{"formula": "Pt2PdTe6(11-20) surface", "sg": "P-31m", "case": "thickness t = 10.5 Å", "xc": "TM", "remark": "doubtful: it includes the strain energy of another functional's geometry", "surface formation energy [J m-2]": 0.75}
{"formula": "Y6AsN2S2", "sg": "C2/m", "case": "scandium on the yttrium site (site 1 of 2), 1 in every 24 substituted", "xc": "r²SCAN", "lattice parameter a [Å]": 6.422, "lattice parameter b [Å]": 11.24, "c lattice constant [Å]": 6.542, "⟨d_NN⟩ (dopant site, 5-fold coordination) [Å]": 2.565, "ΔV/V (per-atom volumes) [%]": -0.732}
{"formula": "CaTiO3 (calcium titanate)", "sg": "R-3", "experiment": "CaTiO3 (orthorhombic perovskite, Pnma): band gap 3.5 eV", "xc": "rSCAN", "calculated widest band gap in the vicinity of the Fermi level [eV]": 4.180, "calculated gap between the highest occupied and lowest unoccupied levels [eV]": 4.180}
{"formula": "CrMnRuAs", "sg": "F-43m", "xc": "BEEF-vdW", "net magnetic moment μ [μB/atom]": 1.58}
{"formula": "ZrSnO4(110) surface", "sg": "C2/c", "case": "thickness t = 9.2 Å", "xc": "GGA-PBEsol", "surface formation energy [J m-2]": 1.32}
{"formula": "CsV5Se8", "sg": "C2/m", "case": "Sb substituting for Se (site 4 of 4), 1 in 24", "xc": "GGA-PBEsol", "remark": "doubtful", "lattice parameter a [Å]": 18.14, "lattice parameter b [Å]": 3.424, "c lattice constant [Å]": 9.247, "⟨d_NN⟩ (dopant site, 3-fold coordination) [Å]": 2.666, "ΔV/V (per-atom volumes) [%]": 0.725}
{"formula": "ordered CsSrAs0.5Sb0.5", "sg": "P4mm", "case": "neutral antisite strontium on the cesium sublattice (14-fold site), 24-atom simulation cell", "xc": "DD-RSH-CAM", "remark": "doubtful", "calculated widest band gap in the vicinity of the Fermi level [eV]": 0.971, "total magnetization of the cell [μ_B]": 1}
{"formula": "AuAl", "sg": "Cmcm", "case": "indium on the aluminum site, 1 in every 12 substituted", "xc": "DFT-LDA", "remark": "doubtful", "density of states within about 0.4 eV of the Fermi energy [states/eV per atom]": 0.264}